lithium niobite (LiNbO2) by r2SCAN for the defects, against the other code's G0W0 band edges => p-type doping limit above G0W0's valence-band top -0.79 eV, n-type doping limit below G0W0's conduction-band bottom 0.24 eV
Li4HfTe4 in I-42m, (001) surface plane by r2SCAN+rVV10 => surface energy 0.23 J/m2
HfCuGa in P6_3mc by r2SCAN meta-GGA => bulk modulus 137 GPa
K2HgO2 in I4/mmm by r2SCAN meta-GGA => density 4.87 g/cm³, energy above competing phases -224 meV/atom, cohesive energy 2.77 eV/atom
chrome carbide in Cmcm by r2SCAN meta-GGA => bulk modulus 237 GPa; vs lab value: Cr3C2 (Pnma): bulk modulus 319 GPa (polycrystal, ultrasonic interferometry)
BiSb3Te6 in R3m, (0001) surface plane by r2SCAN+rVV10 => surface energy 0.16 J/m2
GeSi26C27 in F-43m by r2SCANh => volume 10.3 Å³/atom
Y4In2O in I4/mmm by r2SCAN+rVV10 => volume 24.9 Å³/atom